## Ti3VSi2Ge2 (space group Pmmm)
MACE-MPA-0 (machine-learned potential) results
average volume per atom: 15.0 Å3/atom

## AgYBaSSe2 (space group Cmcm)
r2SCAN results
average volume per atom: 26.1 Å3/atom

## Cd3PBrI2 (space group Pm), uniaxial strain ε = +0.75% along [010]
CHGNet 0.3.0 (machine-learned potential) results
average volume per atom: 37.5 Å3/atom

## BiCo4In4Sb3 (space group P-43m), uniaxial strain ε = +2% along [110]
HSE06 results
average volume per atom: 19.5 Å3/atom

## TiNbSe4 (space group P2/m)
r2SCAN+rVV10 results
average volume per atom: 22.1 Å3/atom

## Ti4Ta2C3 (space group P3m1)
PBEsol results
average volume per atom: 13.1 Å3/atom

## AlAg (space group I41/amd)
PET-OMat-S (machine-learned potential) results
average volume per atom: 16.9 Å3/atom
measured: AlAg (R-3m): volume 17.18 Å³/atom (diffraction)

## Au3Pt (space group P4/mmm)
BEEF-vdW results
average volume per atom: 17.9 Å3/atom

## Cd3MgO4 (space group P-43m), uniaxial strain ε = -1.5% along [110]
PBEsol results
average volume per atom: 14.9 Å3/atom

## AlPd2Nb (space group P4/mmm)
MACE-MPA-0 (machine-learned potential) results
average volume per atom: 15.2 Å3/atom

## Pd2Ni4AgAuSn4 (space group Immm)
r2SCAN results
average volume per atom: 17.8 Å3/atom

## InGa4AsBi4 (space group R3m)
PET-OMat-S (machine-learned potential) results
average volume per atom: 33.0 Å3/atom

## KCsBr2 (space group R-3m)
BLYP+D3 results
average volume per atom: 45.4 Å3/atom

## InAgAuPd (space group I-4m2), -3.6% (100) biaxial strain
SevenNet-0 (machine-learned potential) results
average volume per atom: 17.7 Å3/atom

## K3AgTe (space group P63/m)
SOGGA results
average volume per atom: 38.3 Å3/atom

## AlCuTe2 (space group I-42d)
r2SCAN0 results
average volume per atom: 27.2 Å3/atom

## AlYO3 perovskite, uniaxial strain ε = -1.2% along [100]
PBEsol results
average volume per atom: 10.1 Å3/atom
measured: unstrained AlYO3 (P63/mmc): volume 12.34 Å³/atom (diffraction)

## GaAuS2 (space group I-42d)
HSE06 results
average volume per atom: 21.3 Å3/atom

## HgCuInSiS4 (space group I-4)
PBEsol results
average volume per atom: 20.6 Å3/atom

## RuPt2Al4 (space group R-3m), -2% uniaxial strain along [0001]
HSE12s+SOC results
average volume per atom: 14.7 Å3/atom

## Ti8PbGe3 (space group Imm2), at 5 GPa
HSE06 results
average volume per atom: 15.7 Å3/atom

## Ag3SbO4 (space group P-43n), -1% uniaxial strain along [110]
HSE12 results
average volume per atom: 15.7 Å3/atom

## VCaO2H (space group P4/mmm)
PBEsol results
remark: not the ground state; doubtful
average volume per atom: 10.0 Å3/atom

## MgCdS2 (space group R3m)
r2SCAN results
average volume per atom: 24.0 Å3/atom